Formula; Symmetry; System; observed; Functional; Result
monoclinic ZnIrSrO5; #15; -; -; DFT-r2SCAN; "lattice constant a 6.666 Å; lattice constant b 9.374 Å; lattice constant c 7.291 Å"
tetragonal BiGaPt2Zr2; #122; Ga-site Si (Si_Ga), 1 of 4 replaced; -; DFT-r2SCAN; "lattice constant a 6.354 Å; lattice constant c 12.65 Å; mean distance from the doped site to its 4 nearest neighbours 2.606 Å; change in volume per atom -0.333 %"
tetragonal Ga2Co2Ir2FeMn; #115; -; -; DFT-r2SCAN; "lattice constant a 4.171 Å; lattice constant c 5.896 Å"
monoclinic W3S4Te2; #8; W-site Mo (Mo_W) (next to 5 S and 1 Te), 1 of 9 replaced; -; r2SCAN+D3(BJ); "lattice constant a 13.30 Å; lattice constant b 3.290 Å; lattice constant c 10.10 Å; mean distance from the doped site to its 6 nearest neighbours 2.468 Å; change in volume per atom -0.028 %"
SbAsTe3; Pnma; -; -; r2SCAN+D3(BJ); "lattice constant a 10.24 Å; lattice constant b 4.131 Å; lattice constant c 14.87 Å"
delafossite AgAlO2; R-3m; Y substituting for Ag, 14.3% Y; -; DFT-r2SCAN; "lattice constant a 2.892 Å; lattice constant c 18.80 Å; mean distance from the doped site to its 2 nearest neighbours 2.170 Å; change in volume per atom 3.139 %"
tetragonal AlInTiHf; #99; -; -; DFT-r2SCAN; "lattice constant a 2.973 Å; lattice constant c 8.482 Å"
Heusler AlCo2Ta; -; Al-site Pd (Pd_Al), 1 of 8 replaced; -; DFT-r2SCAN; "lattice constant a 5.918 Å; mean distance from the doped site to its 8 nearest neighbours 2.648 Å; change in volume per atom -0.175 %"
cubic Ga2IrCr; #225; -; -; DFT-r2SCAN; lattice constant a 6.081 Å
cubic SnNi2Nb; #225; -; a = 6.156 Å (diffraction), density 9.34 g/cm³ (AlCu2Mn type, powder, X-ray density); DFT-r2SCAN; "lattice constant a 6.149 Å; density 9.399 g/cm³; mean distance to the nearest neighbour 2.663 Å; shortest distance between two atoms 2.663 Å"
Rh8Pt3; C2/m; Fe substituting for Rh (site 1 of 4), 1 in 24; -; DFT-r2SCAN; "lattice constant a 8.579 Å; lattice constant b 3.834 Å; lattice constant c 9.786 Å; mean distance from the doped site to its 12 nearest neighbours 2.692 Å; change in volume per atom -0.172 %"
trigonal Ga2Mg2S2Se3; #164; -; -; r2SCAN+D3(BJ); "lattice constant a 3.813 Å; lattice constant c 15.65 Å; density 4.122 g/cm³; mean distance to the nearest neighbour 2.386 Å; mean spacing of the layers 15.65 Å"
Mg3Y4Ru2; P2/m; -; -; DFT-r2SCAN; "lattice constant a 7.374 Å; lattice constant b 3.983 Å; lattice constant c 8.167 Å; density 4.639 g/cm³; mean distance to the nearest neighbour 2.769 Å; β of the conventional cell 109.7 °"
tetragonal HgTl2SiTe4; #121; -; a = 8.393, c = 7.04 Å (powder, X-ray diffraction); DFT-r2SCAN; "lattice constant a 8.552 Å; lattice constant c 7.154 Å"
tetragonal dicobalt germanide (Co2Ge); #129; -; -; DFT-PBEsol; "lattice constant a 3.491 Å; lattice constant c 5.826 Å"
orthorhombic copper(I) dicyanamide (CuC2N3); #63; C-site Al (Al_C), 1 of 12 replaced; -; HSE06+D3; "lattice constant a 3.724 Å; lattice constant b 6.139 Å; lattice constant c 15.70 Å; mean distance from the doped site to its 2 nearest neighbours 1.746 Å; change in volume per atom 2.969 %"